| formula | space group | experimental value | method | result |
|---|---|---|---|---|
| InBN$_{2}$ | P$\bar{4}$m2, tetragonal | - | PBEsol | lowest Γ-point phonon frequency excluding acoustic modes (imaginary reported as negative) 244.5 cm^-1 |
| wurtzite MgTe | P63mc | volume 32.42 Å³/atom (diffraction) | PBEsol | average volume per atom 33.3 Å^3/atom |